formula & space group & case & method & remark & result & lab value \\
\hline
orthorhombic Pb2SbTaO6 & #25 & at 1.5 GPa & PBEsol & - & hole effective mass (harmonic mean over directions) 1.105 mₑ & - \\
trigonal HgZnO2 & #156 & - & B3LYP & - & calculated Eg 0.00 eV & - \\
monoclinic Ge4S2SeTe & #6 & +2% biaxial strain in the (001) plane & GW (G0W0 from PBEsol) & - & calculated Eg 0.60 eV & - \\
tetragonal calcium peroxide & - & - & MACE-MPA-0 (machine-learned potential) & - & lowest q = 0 optical phonon frequency ν_opt (minus sign if imaginary) 96.20 cm⁻¹ & - \\
hexagonal MoSeTe & #187 & - & MACE-MPA-0+D3(BJ) (machine-learned potential) & - & E_f -0.46 eV per atom & - \\
L10 NiFe & - & at 10 GPa & PBE & - & total magnetic moment per atom 1.53 μ_B/atom & NiFe (alloy, Fm-3m) at ambient pressure: saturation moment per atom = 1.64 μB (magnetic induction) \\
VHfSSe3 & P3m1 & spins alternating (10-10) planes & LDA & - & density of electronic states g(E) within roughly 0.4 eV on either side of the Fermi level 0.522 states/eV per atom; largest single-site spin moment (m_max) 0.005 Bohr magnetons & - \\
cubic VZr & #221 & - & PBEsol & - & total magnetic moment per atom 0.00 μ_B/atom & - \\
monoclinic AgHgSbS3 & #9 & - & r²SCAN & - & average electron effective mass 0.78 mₑ & - \\
Zn4SnSiO8 & I-4 & - & LAK & - & calculated minimum vertical band gap 2.566 eV & - \\
rhombohedral Ca6NiAu7 & #148 & - & PBE & - & mean atomic volume 23.0 Å³ per atom & - \\
monoclinic HfTaC2 & #12 & C2/m order & LDA & doubtful: it includes the strain energy of another functional's geometry & E_f -0.87 eV per atom & - \\
MoSTe & Cm & +3% uniaxial strain along [001] & r²SCAN & - & calculated Eg 0.59 eV & - \\
orthorhombic HfZr3O8 & #38 & +3% biaxial strain in the (001) plane & PET-MAD-S 1.6 (machine-learned potential) & - & mean atomic volume 11.8 Å³ per atom & - \\
cubic Ba2TlReO6 & #225 & - & LDA & doubtful: the gap is so narrow that the bands may be inverted & hole effective mass (harmonic mean over directions) 0.329 mₑ & - \\
monoclinic SnGeSi4As8 & #6 & - & PBE & - & density of electronic states g(E) within roughly 0.4 eV on either side of the Fermi level 0.267 states/eV per atom & - \\
BaSnTe2 & R-3m & - & MACE-MPA-0 (machine-learned potential) & - & mean atomic volume 38.4 Å³ per atom & - \\
cubic W6Co6B & #227 & - & PBE & - & calculated band gap on the k-point mesh, which may exceed the true gap (0 if below 0.1 eV) 0.00 eV & - \\
hexagonal hafnium nitride & #194 & - & r²SCAN & - & mean atomic volume 11.6 Å³ per atom & HfN (Fm-3m): volume = 11.53 Å³/atom (diffraction) \\
hexagonal Pd6GeSi2 & #174 & - & MACE-MPA-0 (machine-learned potential) & - & Hill-averaged shear modulus GH 49.01 GPa; Young's modulus E in the Hill approximation 133.5 GPa; single-crystal elastic constant C11 221.6 GPa; single-crystal elastic constant C12 131.4 GPa; single-crystal elastic constant C13 142.4 GPa; single-crystal elastic constant C33 179.9 GPa & - \\
cobalt phosphorus trisulfide & - & isolated sheet & PBEsol & - & average distance from each atom to its closest neighbor 2.135 Å; thickness between the outermost atoms 2.716 Å; lattice parameter along the a axis 5.709 Å; mean distance d_avg of the 6 nearest atoms from the Co site 2.269 Å & - \\
SiGe7 & P3m1 & - & r²SCAN & doubtful: it includes the strain energy of another functional's geometry & E_f 0.02 eV per atom & - \\
2H-CuInO2 & P63/mmc & -2.4% biaxial strain in the (0001) plane & PBEsol & without LO-TO splitting & highest optical phonon frequency at Γ 719 cm⁻¹ & unstrained CuInO2 (3-layer polytype, R-3m): highest zone-centre phonon = 678 cm⁻¹ (powder, Raman) \\
monoclinic SnWS2Se2 & #10 & - & LDA (VWN) & - & calculated Eg 0.00 eV & - \\